Computed values

TaCo3 (space group Pm-3m, cubic), on the lattice of FeCo3 / PBE / magnetic moment per atom 0.00 Bohr magnetons per atom
cubic perovskite CaSnO3 / r2SCAN0 / calculated lowest direct bandgap 5.857 eV
Be3Cd2Zn2S7 (space group R3m, rhombohedral) / MACE-MPA-0+D3(BJ) (machine-learned potential) / C44 22.48 GPa / Hill-averaged Poisson ratio 0.332 / polycrystalline longitudinal sound velocity 5.494 km/s / polycrystalline transverse sound velocity 2.753 km/s / Debye temperature from elastic constants 348.0 K
KSc2AgS4 (space group P2/m, monoclinic) / PBEsol / electron effective mass m* 0.68 m_0
Ni3Cu3Sn2 (space group Pmm2), -0.5% uniaxial strain along [001] / PBEsol / longest center-to-vertex distance in the Ni coordination polyhedron 2.758 Å / strain averaged over the two transverse directions 0.186 %
MoAlGe (space group P3212) / PBEsol / volume 14.8 Å³ per atom
Ti2N2O (space group Cmc21, orthorhombic) / PBEsol / ρ 2.849 g/cm3 / mean nearest-neighbour (NN) spacing 1.845 Å / length of lattice vector a 10.03 Å / unit-cell parameter b 5.983 Å / unit-cell edge length c 5.427 Å / average nearest-neighbor distance at the 4-coordinate Ti site 1.881 Å
Nb3CN2 (space group Immm, orthorhombic) / PBE / ρ 8.023 g/cm3 / mean nearest-neighbour (NN) spacing 2.188 Å
rock-salt HfN (space group Fm-3m), at 5 GPa / r2SCAN / calculated band-gap energy 0.00 eV; vs measured: HfN (Fm-3m) at ambient pressure: band gap 0 eV (a metal, no gap)
hcp In / LDA (remark: without LO-TO splitting) / maximum zone-center phonon frequency (no LO-TO splitting) 110 1/cm
wurtzite InAs (space group P63mc, hexagonal), -2% biaxial strain in the (0001) plane / GFN1-xTB (tight binding) / volume 27.5 Å³ per atom; vs measured: unstrained InAs (F-43m): volume 27.79 Å³/atom (diffraction)
zinc blende SiGe / GFN1-xTB (tight binding) / volume 23.1 Å³ per atom
V6Zn2CSe (space group P4/mmm) / MACE-MPA-0 (machine-learned potential) / C11 318.6 GPa / C12 12.47 GPa / C13 26.18 GPa / C33 328.3 GPa / C44 -58.28 GPa
ZrTiO4 (space group P-4m2), at 3 GPa / PBEsol / length of lattice vector a 3.469 Å / unit-cell edge length c 5.103 Å / ρ 5.491 g/cm3 / mean nearest-neighbour (NN) spacing 1.984 Å / minimum distance from Zr to its nearest neighbors 2.013 Å / longest center-to-vertex distance in the Zr coordination polyhedron 2.013 Å; vs measured: ZrTiO4 (orthorhombic, Pbcn) at ambient pressure: density 5.15 g/cm³ (theoretical density from unit cell)
HfZrO4 (space group Pc, monoclinic), -0.5% biaxial strain in the (001) plane / PET-OMat-S (machine-learned potential) / ΔE vs. the undeformed cell 0.750 meV per atom / average in-plane stress (tensile positive) -2.121 GPa
Bi-V / PBEsol / density of states at the Fermi level 0.645 states/eV per atom / Fermi-surface average of v_F 13.74 10⁵ m/s
Al2S3 (space group Cc, monoclinic) / PET-OMat-S (machine-learned potential) / volume 22.5 Å³ per atom
TaMo2 (space group Fmmm, orthorhombic), on the lattice of WMo2 / LDA (VWN) / calculated band-gap energy 0.00 eV
InBAs2 (space group P3m1, trigonal) / PBE / electronic density of states near the Fermi level (within about 0.2 eV) 0.168 states/eV per atom
In5GaS6, sheet / PBEsol / calculated lowest direct bandgap 1.984 eV
ScInN2 (space group C2/m, monoclinic), +1.5% shear strain between [001] and [010] / optB88-vdW / calculated band-gap energy 1.50 eV
CoIrCuAl (space group I-4m2) / LDA / electronic density of states near the Fermi level (within about 0.2 eV) 1.103 states/eV per atom / Fermi-surface average of v_F 2.227 10⁵ m/s / spin polarisation near the Fermi level -35.01 % / max. atomic spin moment m_s 1.093 Bohr magnetons
InGa5NAs5 (space group P3m1, trigonal) / PBEsol / volume 21.6 Å³ per atom
GeSi7 (space group I-42m, tetragonal) / GFN1-xTB (tight binding) / volume 22.3 Å³ per atom
Mo2SSe3, freestanding sheet, -0.8% biaxial strain in its plane / PBEsol (remark: doubtful) / electron affinity (EA) 4.02 eV
Nb2CS MAX phase / LDA (remark: doubtful) / electronic density of states near the Fermi level (within about 0.2 eV) 0.445 states/eV per atom
LaLuAl2O6 (space group P4/mmm, tetragonal) / PBE / electron effective mass m* 0.53 m_0
HfPtSi (space group Pnma, orthorhombic), +1.5% biaxial strain in the (001) plane, other dimensions held / PBEsol / mean nearest-neighbour (NN) spacing 2.566 Å / minimum distance from Pt to its nearest neighbors 2.477 Å / longest center-to-vertex distance in the Pt coordination polyhedron 3.101 Å
Sr2MgWO6 (space group Fm-3m), at 2 GPa / r2SCAN (remark: doubtful) / electron effective mass m* 1.15 m_0
wurtzite GaP (space group P63mc, hexagonal), -0.8% uniaxial strain along [0001] / BLYP+D3 / ΔE vs. the undeformed cell 0.793 meV per atom / σ_uniaxial (tensile > 0) -1.488 GPa
RuCo3Si8 (space group C2/m) / GFN1-xTB (tight binding) / softest optical mode frequency at q = 0 (negative if unstable) -43.68 1/cm
SnSi3Ge4 (space group Amm2, orthorhombic), +1.2% uniaxial strain along [010] / HSE06 / calculated band-gap energy 0.52 eV